Simulation summary

Q: What does r²SCAN+rVV10 give for T2-Al$_2$MgC$_2$ (P$\bar{3}$m1, No. 164)?
A: The shear modulus of elasticity is 103 GPa and the Young's modulus (Y) is 249 GPa.

Task: estimate the DFT (r2SCAN) result for ilmenite NaSbO3 (R-3).
Answer: shear modulus of elasticity 42 GPa and Young's modulus (Y) 108 GPa

Q: What does DFT (r2SCAN) give for ordered GaSb$_{0.25}$As$_{0.75}$ (P$\bar{4}$3m, No. 215)?
A: The shear modulus of elasticity is 43.4 GPa and the Young's modulus (Y) is 107 GPa.

Q: What does DFT (r2SCAN) give for CoVB$_3$ (Cmcm, No. 63)?
A: The shear modulus of elasticity is 223 GPa and the Young's modulus (Y) is 539 GPa.

Task: estimate the DFT (r2SCAN) result for Al$_3$AgAs$_2$Te$_2$ (P$\bar{4}$m2, No. 115).
Answer: shear modulus of elasticity 26 GPa and Young's modulus (Y) 67.4 GPa

Task: estimate the DFT (r2SCAN) result for FeLa$_3$O$_6$ (Cmc2$_1$, No. 36).
Answer: shear modulus of elasticity 46 GPa and Young's modulus (Y) 124 GPa

Task: estimate the DFT (r2SCAN) result for SnTc$_2$Ti$_3$ (P4/mmm, No. 123).
Answer: shear modulus of elasticity 78 GPa and Young's modulus (Y) 203 GPa

Task: estimate the r²SCAN+rVV10 result for half-Heusler LiMgP (F-43m).
Answer: shear modulus of elasticity 47 GPa and Young's modulus (Y) 111 GPa

Task: estimate the DFT (r2SCAN) result for NaMgH3 (Pm-3m).
Answer: shear modulus of elasticity 32 GPa and Young's modulus (Y) 75 GPa

Q: What does DFT (r2SCAN) give for CaZrGeO5 (P-1)?
A: The shear modulus of elasticity is 59 GPa and the Young's modulus (Y) is 150 GPa.

Task: estimate the DFT (r2SCAN) result for Cu$_2$BaO$_2$ (I4$_1$/amd, No. 141).
Answer: shear modulus of elasticity 23 GPa and Young's modulus (Y) 62 GPa

Task: estimate the DFT (r2SCAN) result for BaNi12Si6 (R-3m).
Answer: shear modulus of elasticity 48.7 GPa and Young's modulus (Y) 128 GPa

Q: What does DFT (PBEsol) give for YPtSb (F-43m)?
A: The shear modulus of elasticity is 53 GPa and the Young's modulus (Y) is 137 GPa.

Q: What does r²SCAN+U give for CaLaNiMoO6 (Pc)?
A: The shear modulus of elasticity is 69 GPa and the Young's modulus (Y) is 180 GPa.

Q: What does r²SCAN+rVV10 give for Hf$_8$MnTe$_6$ (Pmmn, No. 59)?
A: The shear modulus of elasticity is 41.7 GPa and the Young's modulus (Y) is 104 GPa.

Task: estimate the DFT (r2SCAN) result for Al$_2$Fe$_6$B (P$\bar{6}$2m, No. 189).
Answer: shear modulus of elasticity 73 GPa and Young's modulus (Y) 190 GPa

Task: estimate the r²SCAN+rVV10 result for cubic cesium strontium chloride (Pm$\bar{3}$m, No. 221).
Answer: shear modulus of elasticity 12 GPa and Young's modulus (Y) 31 GPa

Task: estimate the DFT (r2SCAN) result for Sr$_3$BO$_3$P (P6$_3$/mmc, No. 194).
Answer: shear modulus of elasticity 41 GPa and Young's modulus (Y) 101 GPa

Task: estimate the r²SCAN+rVV10 result for CdHg$_2$TeS$_2$ (Cmc2$_1$, No. 36).
Answer: shear modulus of elasticity 14 GPa and Young's modulus (Y) 38 GPa

Q: What does DFT (r2SCAN) give for Ga$_3$Mn$_2$ (P4/m, No. 83)?
A: The shear modulus of elasticity is 58 GPa and the Young's modulus (Y) is 143 GPa.

Q: What does DFT (PBEsol) give for Pr3Co3Ga (Cmcm)?
A: The shear modulus of elasticity is 19 GPa and the Young's modulus (Y) is 52 GPa.

Q: What does DFT (r2SCAN) give for FeSr$_2$O$_4$ (I4/mmm, No. 139)?
A: The shear modulus of elasticity is 71 GPa and the Young's modulus (Y) is 179 GPa.

Q: What does DFT (r2SCAN) give for Ga8As7N (F-43m)?
A: The shear modulus of elasticity is 47 GPa and the Young's modulus (Y) is 117.3 GPa.

Task: estimate the r²SCAN+U+rVV10 result for YVO3 (Pnma).
Answer: shear modulus of elasticity 95 GPa and Young's modulus (Y) 247 GPa

Q: What does DFT (r2SCAN) give for CsSbSe2 (P21/c)?
A: The shear modulus of elasticity is 8 GPa and the Young's modulus (Y) is 20 GPa.

Task: estimate the DFT (r2SCAN) result for Ga2Se3 (R-3c).
Answer: shear modulus of elasticity 19.1 GPa and Young's modulus (Y) 53 GPa
In the lab, Ga2Se3 (F-43m) shows a Young's modulus of 60.5 GPa (Berkovich nanoindentation).

Q: What does DFT (r2SCAN) give for rock-salt baria?
A: The shear modulus of elasticity is 37 GPa and the Young's modulus (Y) is 96 GPa.
When it is measured, the shear modulus is 35.4 GPa.

Q: What does DFT (r2SCAN) give for C14 Be$_2$W (P6$_3$/mmc, No. 194)?
A: The shear modulus of elasticity is 185 GPa and the Young's modulus (Y) is 437 GPa.

Q: What does DFT (r2SCAN) give for Li$_9$NS$_3$ (Pm$\bar{3}$m, No. 221)?
A: The shear modulus of elasticity is 43 GPa and the Young's modulus (Y) is 100 GPa.

Task: estimate the DFT (r2SCAN) result for RuLiK$_2$H$_6$ (P$\bar{3}$m1, No. 164).
Answer: shear modulus of elasticity 10 GPa and Young's modulus (Y) 25 GPa

Q: What does r²SCAN+U give for Mn$_2$K$_3$F$_7$ (I4/mmm, No. 139)?
A: The shear modulus of elasticity is 25 GPa and the Young's modulus (Y) is 65 GPa.

Task: estimate the DFT (r2SCAN) result for AgAl5S8 (F-43m).
Answer: shear modulus of elasticity 36 GPa and Young's modulus (Y) 96.6 GPa